formula, space group, system, method, V/N [Å³/atom], measured
AlB2-type ZrB₂, P6/mmm, biaxially strained by -0.5% in the (101̄0) plane, optB86b-vdW, 10, unstrained ZrB2 (P6/mmm): volume 10.18 Å³/atom (diffraction)
W, Im-3m, -, PBE, 16, volume 15.85 Å³/atom (diffraction)
ordered Mg₀.₂₅Zn₀.₇₅S, P4̄3m, -, PBEsol, 20, -
gallium aluminum nitride (Ga₂AlN₃), P3m1, -, MACE-MPA-0 (machine-learned potential), 11, -